Calculated properties

ZnInAl2AsSe4 (space group P1) | hybrid DFT (HSE06) | calculated smallest direct gap: 2.66 eV | calculated band gap including spin-orbit coupling: 2.55 eV
Zr2SnO5 (space group P2_1) | hybrid DFT (HSE06) | calculated smallest direct gap: 2.83 eV
Y2Th3N6 (space group C2/m) | hybrid DFT (HSE06) | calculated smallest direct gap: 2.25 eV | calculated band gap including spin-orbit coupling: 2.10 eV
Bi2(CN2)3 (space group R-3c) | hybrid DFT (HSE06) | calculated smallest direct gap: 2.92 eV | calculated band gap including spin-orbit coupling: 1.84 eV
Mg2ZnTe3 (space group Pnnm) | hybrid DFT (HSE06) | calculated smallest direct gap: 2.81 eV | calculated band gap including spin-orbit coupling: 2.54 eV
Cu2MgI4 (space group P-3m1) | hybrid DFT (HSE06) | calculated smallest direct gap: 3.26 eV | calculated band gap including spin-orbit coupling: 2.79 eV
layered LiCoO2 (space group R-3m) | hybrid DFT (HSE06) | calculated smallest direct gap: 4.36 eV | ρ: 5.14 g cm⁻³ | decomposition energy (negative if stable): -65 meV/atom; vs expt.: density 5.1 g/cm³ (α-NaFeO2 type, theoretical (X-ray) density)
SnRuTe (space group P2_1/c) | hybrid DFT (HSE06) | calculated smallest direct gap: 0.74 eV
half-Heusler TiIrSb | hybrid DFT (HSE06) | calculated smallest direct gap: 2.56 eV; vs expt.: smallest direct gap 2.4 eV (powder, diffuse reflectance)
Sn3SiO5 (space group Cc) | DFT (r2SCAN) | calculated smallest direct gap: 1.62 eV
Ag2MgGeS4 (space group I-4) | hybrid DFT (HSE06) | calculated smallest direct gap: 2.45 eV | calculated band gap including spin-orbit coupling: 2.44 eV
Y2MgPtW2O12 (space group P2_1) | hybrid DFT (HSE06) | calculated smallest direct gap: 2.87 eV
ordered In0.5Al0.5S (space group C2/c) | hybrid DFT (HSE06) | calculated smallest direct gap: 2.21 eV
Bi2MnO4 (space group P4_2/mbc) | hybrid DFT (HSE06) | calculated smallest direct gap: 1.78 eV | calculated band gap including spin-orbit coupling: 1.79 eV
Pb3Al4O9 (space group Cmm2) | hybrid DFT (HSE06) | calculated smallest direct gap: 3.80 eV | calculated band gap including spin-orbit coupling: 3.34 eV | ρ: 6.32 g cm⁻³ | decomposition energy (negative if stable): 79 meV/atom
Li2Cr2O7 (space group P-3) | hybrid DFT (HSE06) | calculated smallest direct gap: 3.41 eV
ZnS2 (space group Pnnm) | hybrid DFT (HSE06) | calculated smallest direct gap: 2.30 eV | ρ: 3.95 g cm⁻³ | decomposition energy (negative if stable): 193 meV/atom
HgZn2Be2S5 (space group P2_1) | hybrid DFT (HSE06) | calculated smallest direct gap: 3.36 eV
Sr3Lu(BO3)3 (space group P63mc) | hybrid DFT (HSE06) | calculated smallest direct gap: 5.44 eV | ρ: 5.01 g cm⁻³ | decomposition energy (negative if stable): 26 meV/atom
ordered Ga0.8Al0.2N (space group P-4m2) | hybrid DFT (HSE06) | calculated smallest direct gap: 3.33 eV | calculated band gap including spin-orbit coupling: 3.32 eV; vs expt.: Ga0.8Al0.2N (alloy, P63mc): band gap 3.81 eV (film, photoluminescence peak), optical gap 3.88 eV (film, 298 K, n-type, on sapphire, transmission cut-off near 320 nm, optical transmission)
Be2Sn3Se3S3Cl4 (space group P-1), no spin | DFT (r2SCAN) | calculated smallest direct gap: 1.56 eV
Li4MgO3 (space group R-3m) | hybrid DFT (HSE06) | calculated smallest direct gap: 6.86 eV
Hf3Zr3O10Se2 (space group P2_1/c) | hybrid DFT (HSE06) | calculated smallest direct gap: 1.65 eV
Al3RhS6 (space group R3) | hybrid DFT (HSE06) | calculated smallest direct gap: 2.67 eV | calculated band gap including spin-orbit coupling: 2.50 eV